Computed values

When CdOHCl (P3m1) is calculated with r²SCAN+D4, the energy of formation is -1.3 eV/atom. When CdOHCl (P63mc) is measured, the formation enthalpy is -119 kcal/mol (298 K). We ran r2SCAN on InGa2Se3 (Cm) and found that its calculated band gap is 1.3 eV. When Nb$_5$TaTe$_4$ (P4/mmm) (wavelength: 633, thickness: 10) is calculated with r²SCAN+rVV10, the yellowness b* is 2, the chroma C* is 2, the share of sunlight that a flat surface absorbs is 48 %, the transmittance of daylight through a film 10 nm thick is 28 %, the width of the hyperbolic range of photon energy is 0.19 eV and the contrast of the reflectance between polarisations at 633 nm is 10 points. When InSCl (Pmmn) is calculated with r²SCAN+rVV10, the energy of formation is -1.1 eV/atom. We ran r²SCAN+rVV10 on TaSCl2 (C2/m) and found that its density is 5.21 g/cm³, its energy above competing phases is 228 meV/atom and its cohesive energy is 4.78 eV/atom. When NaBaCeSbO6 (F-43m) is calculated with HSE06, the calculated band gap is 4.0 eV. When NiSi2P3 (Cmc21) is calculated with PBEsol, at 300 K with vibrations, the volume at 300 K with vibrations by PBEsol is 17.08 Å³ per atom. We ran PBEsol, for one domain at 0 K on Sr2Ge2TeO9 (I222) and found that its size of the longitudinal piezoelectric coefficient d along c is 0.0 pC/N. When ThSiTe (I4/mmm) is calculated with r²SCAN+rVV10, the volume is 27 Å³/atom. When cubic NaTaO3 (Pm-3m) is calculated with r2SCAN, the net moment is 0.0 μB/atom. We ran r²SCAN+rVV10 on YbMg2Sb2 (P-3m1) and found that its density is 5.62 g/cm³, its energy above competing phases is -91 meV/atom and its cohesive energy is 3.14 eV/atom. When Rb2ZrAs2 (I-42d) is calculated with HSE06, the calculated least direct gap is 1.63 eV. When GaYO (P4/nmm) is calculated with r²SCAN+rVV10, the energy of formation is -2.3 eV/atom. When ThLu$_2$S (R$\bar{3}$m) (temperature: 1200) is calculated with PET-MAD, by classical dynamics at 300 K, the linear thermal expansion at 300 K in dynamics under a universal potential is 10.8 10⁻⁶/K. When SnI$_2$ (Pmmn) is calculated with rev-vdW-DF2, the density is 4.97 g/cm³ and the energy above competing phases is 34 meV/atom. When SnI2 (monoclinic, C2/m) is measured, the density is 5.29 g/cm³ (293 K). We ran r²SCAN+rVV10 on Zn$_2$AuCs (R3m) and found that its volume is 29 Å³/atom. We ran PBEsol on NiThGeSi (Cmcm) and found that its volume is 18 Å³/atom. We ran PBE, from the optical spectrum on SrPtN (P4/mmm) (wavelength: 633, thickness: 10) and found that its plasma energy of the free electrons is 5.20 eV. When Cd$_2$Sb$_3$I (C2/c) is calculated with r²SCAN+rVV10, the net moment is 0.0 μB/atom. We ran a calculation of effective masses (r²SCAN on HSE06+D3's structure, without spin-orbit coupling) on InSbS$_3$ (Pnma) and found that its hole mass in the lightest direction is 0.74 mₑ, its hole mass in the heaviest direction is 4.55 mₑ, its holes' distance to the next band at their edge is 0.11 eV, its electrons' least distance to the next band, among the states near their edge is 0.35 eV, its holes' least distance to the next band, among the states near their edge is 0.00 eV and its distance from the electrons' edge to the other spin's is 0.00 eV. When CrTlGeS$_4$ (Pm) is calculated with r²SCANh, the band gap by r2SCANh is 1.12 eV and the excess of the least direct gap over the band gap by r2SCANh is 0.70 eV. When CuSr$_2$LiH$_6$ (Pm$\bar{3}$m) is calculated with r2SCAN, the net moment is 0.0 μB/atom. We ran r²SCAN, at 300 K with vibrations on half-Heusler HfIrSb (F-43m) and found that its volume at 300 K with vibrations by r2SCAN is 20.96 Å³ per atom. When BN (Immm) is calculated with r²SCAN, of the electrons alone, the birefringence is 0.265 and the refractive index is 2.083. In the lab, BN (hexagonal layered (hBN), P63/mmc) shows a size of the birefringence of 0.9 (single crystal, at 250 nm, optically negative, imaging spectroscopic ellipsometry). In the lab, BN (phase not stated) shows a refractive index of 2.07 (at 1.22e+06 nm, millimetre-wave).